Calculated properties

With r2SCAN+SOC, we obtain for beta-Ta2N (+2.4% uniaxial deformation along [1-100]) a volume of 13.4 Å³/atom.

With hybrid DFT (HSE06), we obtain for AlCo2Ta2As [Pmm2] a volume of 15.0 Å³/atom.

With DFT-PBEsol, we obtain for GaMoHf4 [P4/mcc] a volume of 19.5 Å³/atom.

Calculations on La2SbSe [P4/mmm] with PET-OMat-S (machine-learned potential) yield a volume of 31.9 Å³/atom.

With DFT (r2SCAN), we obtain for In3GaN4 [C2/m] a volume of 11.9 Å³/atom.

With DFT (r2SCAN), we obtain for Os2Y2CGe2 [C2/m] a volume of 17.6 Å³/atom.

With DFT-PBEsol, we obtain for Pd2Cs4Te3Se [C2/m] (Cm-type order, 0% pairs of dissimilar atoms) a volume of 35.2 Å³/atom.

Calculations on Au6Ag2GeSb [C2] with PET-OMAD-S (machine-learned potential) yield a volume of 17.7 Å³/atom.

With PET-MAD-S 1.6 (machine-learned potential), we obtain for CdHgZn2S4 [I-42m] (-2% uniaxial strain along [001]) a volume of 22.4 Å³/atom.

With PET-MAD-S 1.6 (machine-learned potential), we obtain for ZrCuLa3S7 [P63] (remark: doubtful) a volume of 24.0 Å³/atom.

Calculations on ZnLaP [P63/mmc] with PET-OMAD-S (machine-learned potential) yield a volume of 20.3 Å³/atom.

With mBEEF, we obtain for Zn2YbP2 [P-3m1] a volume of 18.8 Å³/atom. In experiments on it, the volume is 19.02 Å³/atom (diffraction).

With EAM (force field), we obtain for Pt4AuNi5 [P4/mmm] a volume of 12.9 Å³/atom.

With DFT-PBEsol, we obtain for CoRhScSi2 [C2] (-1% uniaxial deformation along [100]) a volume of 14.2 Å³/atom.

Calculations on AuAg3S2 [R32] with MACE-MPA-0 (machine-learned potential) yield a volume of 25.0 Å³/atom. Experiment gives AuAg3S2 (P4132) a volume of 19.13 Å³/atom (diffraction).

Calculations on SnIn2S5 [P1] with DFT (r2SCAN) yield a volume of 29.8 Å³/atom.

With SCAN, we obtain for PbZrMg2O6 [R3] (+1% (0001) biaxial strain) a volume of 11.9 Å³/atom.

With DFT (LDA), we obtain for CSe2 [Pa-3] (at 1 GPa) a volume of 24.1 Å³/atom.

Calculations on Ru2LaSrGe2 [P4mm] with DFT-PBEsol yield a volume of 22.0 Å³/atom.

With DFT (r2SCAN), we obtain for RuIr8 [I4/mmm] (+1.5% uniaxial strain along [100]) a volume of 14.3 Å³/atom.

With PET-MAD-S 1.6 (machine-learned potential), we obtain for Al3Ag7 [C2/m] a volume of 16.6 Å³/atom.

Calculations on Mo3Se3S2Te [Cm] with rev-vdW-DF2 yield a volume of 20.3 Å³/atom.

Calculations on Cs2LiSbCl6 [Fm-3m] with r2SCANh yield a volume of 28.8 Å³/atom.

With DFT-PBEsol, we obtain for Be2Ge2PSbAs2 [P1] (P1-type order, 67% pairs of dissimilar atoms) (remark: doubtful: it relaxed to a cell whose proportions differ from the given one's by over 8%) a volume of 20.2 Å³/atom.